{"formula": "In2GaN3", "sg": "R3", "case": "neutral vacancy on the In sublattice (site 1 of 2), 24 atoms/cell", "xc": "DFT (PBEsol)", "net spin magnetic moment per cell [Bohr magnetons]": 2.918, "maximum local spin moment [Bohr magnetons]": 0.542}
{"formula": "Hg4Zn2Se3Te3", "sg": "P3m1", "case": "substitutional Cd on the Zn site (next to 4 Se), on 1 of 6 sublattice sites", "xc": "sX-LDA", "calculated energy gap between occupied and unoccupied states [eV]": 0.000}
{"formula": "Sc3SiSe2", "sg": "Immm", "xc": "DFT (r2SCAN)", "average DOS within approximately ±0.4 eV of the Fermi level [states/eV per atom]": 0.335}
{"formula": "Ga7P2As3Sb2", "sg": "P1", "case": "neutral vacancy on the As sublattice (site 3 of 3), 28 atoms/cell", "xc": "DFT (PBEsol)", "calculated energy gap between occupied and unoccupied states [eV]": 0.000}
{"formula": "TiVC (100)", "sg": "I-4m2", "case": "film 6.2 angstroms in thickness", "xc": "DFT (r2SCAN)", "calculated bandgap [eV]": 0.0}
{"formula": "Mg2MnCl6", "sg": "C2/m", "xc": "rVV10", "lowest zone-center optical phonon frequency (negative if imaginary) [1/cm]": 61.55}
{"formula": "Ir3Rh5 (110)", "sg": "P4/mmm", "case": "film 7.6 angstroms in thickness", "xc": "HISS", "average DOS within approximately ±0.2 eV of the Fermi level [states/eV per atom]": 0.944}
{"formula": "InGa2PAs2", "sg": "Cm", "case": "neutral vacancy on the P sublattice, 36 atoms per supercell, pure elements as reference", "xc": "r2SCAN+D3(BJ)", "remark": "doubtful: it includes the strain energy of another functional's geometry", "formation enthalpy [eV]": 3.3}
{"formula": "TiNbCAs", "sg": "P-6m2", "case": "substitutional Sb on the As site (next to 6 Ti), on 1 of 8 sublattice sites", "xc": "MACE-MPA-0 (machine-learned potential)", "substitution energy E_sub [eV]": 0.9}
{"formula": "BaAuAgGe2", "sg": "I-4m2", "case": "(100) surface, 6.9 Å film", "xc": "DFT (r2SCAN)", "E_surf [J/m^2]": 0.8}
{"formula": "TaCrN", "sg": "P31m", "case": "(10-10) surface, 13.1 Å film", "xc": "r2SCAN+rVV10", "maximum local spin moment [Bohr magnetons]": 2.372}
{"formula": "MgCd3ZnTe5", "sg": "Cm", "case": "neutral antisite Zn on the Te sublattice (next to 3 Cd and 1 Zn), 30 atoms per supercell, pure elements as reference", "xc": "DFT (LDA)", "remark": "doubtful", "formation enthalpy [eV]": 3.2}
{"formula": "Pb3O4", "sg": "Pbam", "case": "B substituting for O (4-fold site), 1 in 16", "measured": "undoped Pb3O4 (red lead, P42/mbc): band gap 2.25 eV", "xc": "DFT (PBEsol)", "remark": "doubtful: it relaxed to a cell whose proportions differ from the given one's by over 8%", "calculated largest spacing between adjacent energy levels near the Fermi level [eV]": 0.255, "calculated energy gap between occupied and unoccupied states [eV]": 0.066}
{"formula": "TiNbWAl", "sg": "F-43m", "xc": "DFT (LDA)", "average DOS within approximately ±0.2 eV of the Fermi level [states/eV per atom]": 0.350, "average Fermi velocity [10⁵ m/s]": 1.934}
{"formula": "Cr2AlC", "sg": "R-3m", "xc": "HSE12s", "average DOS within approximately ±0.2 eV of the Fermi level [states/eV per atom]": 0.254, "near-E_F spin polarization [%]": -11.56, "maximum local spin moment [Bohr magnetons]": 2.625}
{"formula": "half-Heusler LiMgN (110)", "case": "film 7.0 angstroms in thickness", "measured": "bulk LiMgN (alloy, Fm-3m): band gap 3.2 eV (photoacoustic spectroscopy)", "xc": "hybrid DFT (HSE06)", "calculated E_g^dir [eV]": 2.252}